{"formula": "NaMo6Se8", "sg": "R-3", "case": "at 8 GPa", "xc": "PBEsol", "volume [Å³/atom]": 18.2, "experiment": "NaMo6Se8 (R-3) at ambient pressure: volume 20.66 Å³/atom (300 K, diffraction)"}
{"formula": "PbP", "sg": "P4/mmm, no. 123", "xc": "MACE-MPA-0 (machine-learned potential)", "volume [Å³/atom]": 26.0}
{"formula": "B20 CoSi", "sg": "P213", "case": "-1% biaxial strain in the (001) plane", "xc": "PW91", "volume [Å³/atom]": 10.8}
{"formula": "Ruddlesden-Popper Ba₂PbO₄", "xc": "PW91", "volume [Å³/atom]": 18.6, "experiment": "volume 17.53 Å³/atom (diffraction)"}
{"formula": "CuSn₄", "sg": "Ccce, no. 68", "case": "under biaxial strain of -3% in the (010) plane", "xc": "PBE", "volume [Å³/atom]": 23.9}
{"formula": "Cu₂CoSnS₄", "sg": "Fmm2, no. 42", "xc": "PET-OMat-S (machine-learned potential)", "volume [Å³/atom]": 19.8, "experiment": "Cu2CoSnS4 (I-42m): volume 19.63 Å³/atom (diffraction)"}
{"formula": "SbAl2BN4", "sg": "Cm", "case": "at 5 GPa", "xc": "PBE", "volume [Å³/atom]": 10.5}
{"formula": "W3Pd8Ni12Si6", "sg": "Fm-3m", "xc": "PBE", "volume [Å³/atom]": 13.2}
{"formula": "YSc6InN8", "sg": "C2/m", "case": "at 12 GPa", "xc": "PBEsol", "volume [Å³/atom]": 11.2}
{"formula": "Gd3Ag2ZnGa8", "sg": "Immm", "xc": "PBE+U", "volume [Å³/atom]": 19.4}
{"formula": "TaW₃O₈", "sg": "Pmmm, no. 47", "case": "under biaxial strain of -0.75% in the (100) plane", "xc": "PET-OMAD-S (machine-learned potential)", "volume [Å³/atom]": 11.1}
{"formula": "NbW₂Mo₂", "sg": "Fmm2, no. 42", "case": "under biaxial strain of +1.5% in the (001) plane", "xc": "PBEsol", "volume [Å³/atom]": 16.1}
{"formula": "gamma-InSe", "sg": "R3m, no. 160", "xc": "PBE+D3", "volume [Å³/atom]": 29.7}
{"formula": "Al3GaO6", "sg": "R3", "xc": "SCAN", "remark": "doubtful: the cell isn't fully relaxed", "volume [Å³/atom]": 8.7}
{"formula": "Pt₃Zn₃Ga₂", "sg": "Pmm2, no. 25", "xc": "PBEsol", "volume [Å³/atom]": 14.5}
{"formula": "HfZr₂Nb₂N₅", "sg": "Immm, no. 71", "case": "under biaxial strain of +1% in the (001) plane", "xc": "PBEsol", "volume [Å³/atom]": 11.3}
{"formula": "rhombohedral BiI₃", "xc": "PBE+D3(BJ)", "volume [Å³/atom]": 42.2, "experiment": "volume 42.23 Å³/atom (diffraction)"}
{"formula": "wurtzite AlN", "sg": "P6₃mc, no. 186", "case": "under biaxial strain of -1.5% in the (112̄0) plane", "xc": "PBE+D3(BJ)", "volume [Å³/atom]": 10.3, "experiment": "unstrained AlN (P63mc): volume 10.43 Å³/atom (diffraction)"}
{"formula": "Ni3Ag3Sn2", "sg": "P-4m2", "xc": "PET-OMat-S (machine-learned potential)", "volume [Å³/atom]": 15.9}
{"formula": "MgS", "sg": "P4/nmm", "case": "at 2 GPa", "xc": "MACE-MPA-0 (machine-learned potential)", "volume [Å³/atom]": 19.1, "experiment": "MgS (Fm-3m) at ambient pressure: volume 17.61 Å³/atom (diffraction)"}
{"formula": "wurtzite MnSe", "xc": "RPBE", "remark": "not the ground state", "volume [Å³/atom]": 27.2, "experiment": "volume 24.70 Å³/atom (diffraction)"}
{"formula": "ordered Si₀.₅Ge₀.₅", "sg": "P6₃/mmc, no. 194", "xc": "GFN1-xTB (tight binding)", "volume [Å³/atom]": 18.6}
{"formula": "ZnHgAsBr", "sg": "R3m, no. 160", "xc": "r2SCAN", "volume [Å³/atom]": 27.5}
{"formula": "HfSSe", "sg": "P3m1, no. 156", "xc": "LDA", "volume [Å³/atom]": 22.2}